Computed values

[a Pourbaix diagram (r2SCAN, with tabulated energies of ions and oxides)] L10 FeNi, pH: 0: Pourbaix decomposition energy at pH 0 and 0 V = 0.96 eV atom⁻¹, dissolved plus gaseous atom fraction on an O- and H-free basis (pH = 0, E = 0 V) = 100 %, Pilling–Bedworth ratio for the O-containing solids formed at pH 0 and 0 V = 0.0